Computed values

According to r²SCAN, Fe4Rh (R-3m) has a largest local moment of 3.02 μ_B, a saturation magnetisation μ_0M_s of 2.29 T, a Fermi-level spin polarization magnitude of 30 % and an energy change from FM to the most stable non-FM ordering of 130.2 meV per magnetic atom. In the lab, Fe0.8Rh0.2 (alloy) shows a saturation moment per atom of 2.42 μB.

At the r2SCAN+U+rVV10 level, SrCrO2 (P4/mmm) shows a largest local moment of 2.80 μ_B, a saturation magnetisation μ_0M_s of 0.00 T and an energy change from FM to the most stable non-FM ordering of -279 meV per magnetic atom.

According to r²SCAN, Na6Ni3O10 (C2/m) has a largest local moment of 0.51 μ_B, a saturation magnetisation μ_0M_s of 0.11 T, a Fermi-level spin polarization magnitude of 100 % and an energy change from FM to the most stable non-FM ordering of 8 meV per magnetic atom.

At the r2SCAN+U level, Ni3O3(OH) (Imma) shows a largest local moment of 1.66 μ_B, a saturation magnetisation μ_0M_s of 0.00 T and an energy change from FM to the most stable non-FM ordering of -67 meV per magnetic atom.

At the r²SCAN level, TiMoF6 (P2_1/c) (remark: the magnetic order is undecided) shows a largest local moment of 1.69 μ_B, a saturation magnetisation μ_0M_s of 0.00 T and an energy change from FM to the most stable non-FM ordering of -1 meV per magnetic atom.

According to r2SCAN+rVV10, ordered CrI1.5Br1.5 (P1) has a largest local moment of 2.92 μ_B, a saturation magnetisation μ_0M_s of 0.28 T and an energy change from FM to the most stable non-FM ordering of 3 meV per magnetic atom.

According to r2SCAN+U, CsNiGaF6 (Imma) has a largest local moment of 1.75 μ_B, a saturation magnetisation μ_0M_s of 0.00 T and an energy change from FM to the most stable non-FM ordering of -8 meV per magnetic atom.

According to r2SCAN+U, FeNbI6 (Cm) (remark: the magnetic order is undecided) has a largest local moment of 3.63 μ_B, a saturation magnetisation μ_0M_s of 0.00 T and an energy change from FM to the most stable non-FM ordering of -1 meV per magnetic atom.

According to r²SCAN, Ba2Fe2O5 (P-6m2) has a largest local moment of 3.79 μ_B, a saturation magnetisation μ_0M_s of 0.00 T and an energy change from FM to the most stable non-FM ordering of -330.6 meV per magnetic atom. In the lab, BaFeO2.5 (monoclinic vacancy-ordered perovskite, P21/c) shows an ordered moment of 4.2 μB (for Fe, 300 K, neutron powder diffraction).

At the r²SCAN level, LaCu4Cl12 (Im-3) shows a largest local moment of 0.46 μ_B, a saturation magnetisation μ_0M_s of 0.00 T, a Fermi-level spin polarization magnitude of 0.0 % and an energy change from FM to the most stable non-FM ordering of -9 meV per magnetic atom.

According to r2SCAN+U, RbMoCl6 (Cm) (remark: the magnetic order is undecided) has a largest local moment of 0.76 μ_B, a saturation magnetisation μ_0M_s of 0.00 T and an energy change from FM to the most stable non-FM ordering of 0.0 meV per magnetic atom.

At the r²SCAN level, CaFe3Ti4O12 (Im-3) shows a largest local moment of 3.36 μ_B, a saturation magnetisation μ_0M_s of 0.00 T and an energy change from FM to the most stable non-FM ordering of -3 meV per magnetic atom. When CaFe3Ti4O12 (Im-3) is measured, the ordered moment is 3.78 μB (for Fe, 1.5 K, neutron powder diffraction).

According to r2SCAN+U, Na6Li4Cr5F24 (I4_1/a) (remark: the magnetic order is undecided) has a largest local moment of 3.09 μ_B and a saturation magnetisation μ_0M_s of 0.43 T.

At the r²SCAN level, La3FeGe5 (C2/m) shows a largest local moment of 2.71 μ_B, a saturation magnetisation μ_0M_s of 0.14 T, a Fermi-level spin polarization magnitude of 15 % and an energy change from FM to the most stable non-FM ordering of 6 meV per magnetic atom.

At the r²SCAN level, YFe6Ga6 (Immm) shows a largest local moment of 2.47 μ_B, a saturation magnetisation μ_0M_s of 0.83 T and a Fermi-level spin polarization magnitude of 46 %. Experiment gives YFe6Ga6 (alloy, I4/mmm) an ordered moment of 1.68 μB (for Fe, 15 K, neutron powder diffraction) and a saturation moment per atom of 0.6615 μB (magnetization).

According to GGA-PBE, CuNiS4 (P2_1/c) has a largest local moment of 0.64 μ_B, a saturation magnetisation μ_0M_s of 0.00 T, a Fermi-level spin polarization magnitude of 0.0 % and an energy change from FM to the most stable non-FM ordering of -3 meV per magnetic atom.

At the r2SCAN+U level, NiTaO4 (P2/c) shows a largest local moment of 1.07 μ_B, a saturation magnetisation μ_0M_s of 0.19 T and an energy change from FM to the most stable non-FM ordering of 2 meV per magnetic atom.

According to r2SCAN+U, Ca2MnOsO6 (P21/c) has a largest local moment of 3.36 μ_B, a saturation magnetisation μ_0M_s of 0.00 T and an energy change from FM to the most stable non-FM ordering of -95 meV per magnetic atom.

At the r²SCAN level, CrPdP (Pnma) shows a largest local moment of 3.12 μ_B, a saturation magnetisation μ_0M_s of 0.84 T, a Fermi-level spin polarization magnitude of 38 % and an energy change from FM to the most stable non-FM ordering of 95 meV per magnetic atom.

According to r2SCAN+U, Ba4MnO5 (Immm) (remark: the magnetic order is undecided) has a largest local moment of 3.29 μ_B, a saturation magnetisation μ_0M_s of 0.22 T, a Fermi-level spin polarization magnitude of 23 % and an energy change from FM to the most stable non-FM ordering of 0.0 meV per magnetic atom.

According to r2SCAN+U, MnFeO2 (P4/mmm) has a largest local moment of 4.21 μ_B, a saturation magnetisation μ_0M_s of 0.00 T and an energy change from FM to the most stable non-FM ordering of -58.5 meV per magnetic atom.

At the r²SCAN level, LiMgCo2H6 (P4/mmm) shows a largest local moment of 0.88 μ_B, a saturation magnetisation μ_0M_s of 0.00 T, a Fermi-level spin polarization magnitude of 0.0 % and an energy change from FM to the most stable non-FM ordering of -53 meV per magnetic atom.

According to r²SCAN, CsCl-type MnRh (remark: the magnetic order is undecided) has a largest local moment of 3.90 μ_B, a saturation magnetisation μ_0M_s of 0.00 T, a Fermi-level spin polarization magnitude of 0.0 % and an energy change from FM to the most stable non-FM ordering of -1 meV per magnetic atom. When MnRh (tetragonal CuAu (L1_0) type, P4/mmm) is measured, the ordered moment is 2.3 μB (for Mn, 77 K, neutron diffraction).

At the r²SCAN level, BaLaTi2O5 (P4/mmm) (remark: the magnetic order is undecided) shows a largest local moment of 0.19 μ_B, a saturation magnetisation μ_0M_s of 0.05 T, a Fermi-level spin polarization magnitude of 9 % and an energy change from FM to the most stable non-FM ordering of 2 meV per magnetic atom.